DFT results

ordered Mg0.5Cd0.5Se in P-4m2 / PBEsol+D3(BJ) / V/N: 26.9 Å3/atom
Al4Se4TeS in Pmm2, +1.5% biaxial strain in the (100) plane / DFT (PBEsol) / V/N: 28.1 Å3/atom
Ni5GaP (nickel gallium phosphide) in P4/mmm, +1.6% biaxial strain in the (100) plane / HSE12 / V/N: 11.3 Å3/atom
HgGaN3O6 in R3 / hybrid DFT (HSE06) / V/N: 15.2 Å3/atom
C6H17PN2O5 in P-1 / r²SCAN+D3(BJ) / V/N: 7.7 Å3/atom
ordered Mg0.25Zn0.75Te in P-43m / DFT (PBEsol) / V/N: 29.2 Å3/atom
Ba2Sr2LiZn in Amm2 / DFT (r2SCAN) / V/N: 44.7 Å3/atom
CO2 in P42/mnm, at 0.5 GPa / r²SCAN+D3(BJ) (remark: doubtful) / V/N: 13.3 Å3/atom; vs measured: CO2 (Pa-3) at ambient pressure: volume 14.82 Å³/atom (150 K, diffraction)
CdAl2O4 (cadmium aluminum oxide) in P21/m / hybrid DFT (HSE06) / V/N: 10.2 Å3/atom
Ag2CuInS4 (silver copper indium sulfide) in Aem2 / PET-OMat-S (machine-learned potential) / V/N: 22.5 Å3/atom
Ru2RhAl intermetallic in P4/mmm / DFT (r2SCAN) / V/N: 13.7 Å3/atom
Nb3Si2 in P4/mbm, -2% biaxial strain in the (110) plane / DFT (r2SCAN) / V/N: 15.4 Å3/atom
NbWMo2Rh2 intermetallic in Imm2 / HSEsol / V/N: 15.2 Å3/atom
Co8Ge (cobalt germanide) in I4/mmm / PET-OMat-S (machine-learned potential) / V/N: 11.1 Å3/atom
Fe2WCSn in P4/mmm, -1% biaxial strain in the (001) plane / DFT (LDA) (remark: doubtful) / V/N: 12.0 Å3/atom
FeRu4In5 intermetallic in P4/mmm, at 2.5 GPa / DFT (PBEsol) / V/N: 15.8 Å3/atom
ordered MgSb0.5As1.5 in Cmc21, at 2 GPa / DFT (PBEsol) / V/N: 26.4 Å3/atom
Zr8W intermetallic in I4/mmm, +1% biaxial strain in the (001) plane / DFT (PBEsol) / V/N: 21.4 Å3/atom
Fr3RbCu4 intermetallic in Pmmm / vdW-DF2 / V/N: 45.2 Å3/atom
GeI3 in R-3 / optPBE-vdW / V/N: 45.1 Å3/atom
ordered ZnSe0.5Te0.5 in R3m / DFT (LDA) / V/N: 24.1 Å3/atom
NaAgZn2F6 (sodium silver zinc fluoride) in P4/mmm / DFT (PBEsol) / V/N: 12.7 Å3/atom
Pt2SiGe2 in R3m / PET-OMAD-S (machine-learned potential) / V/N: 20.3 Å3/atom
NiGe in P213 / DFT (LDA) / V/N: 12.3 Å3/atom; vs measured: NiGe (Pnma): volume 13.40 Å³/atom (diffraction)
La4PdAg3 in Pmm2, +1.5% biaxial strain in the (001) plane / DFT (PBEsol) / V/N: 27.0 Å3/atom
RbIF6 in R-3m / DFT (PBEsol) / V/N: 19.0 Å3/atom
LaInS3 (lanthanum indium sulfide) in Cmc21 / PET-OMAD-S+D3(BJ) (machine-learned potential) / V/N: 26.1 Å3/atom
CsRbSnI6 (cesium rubidium tin iodide) in I-4m2 / PET-OMat-S (machine-learned potential) (remark: doubtful) / V/N: 47.7 Å3/atom
Zr2CrAg intermetallic in P4/mmm / N12 / V/N: 18.3 Å3/atom
S in I4/mmm / optB88-vdW / V/N: 22.5 Å3/atom; vs measured: S (Fddd): volume 26.15 Å³/atom (293 K, diffraction)
Pd2Se3 (palladium selenide) in R-3m / r²SCAN+rVV10 / V/N: 18.9 Å3/atom
Cd2SnGeP4 in P1 / PET-OMat-S+D3(BJ) (machine-learned potential) / V/N: 23.8 Å3/atom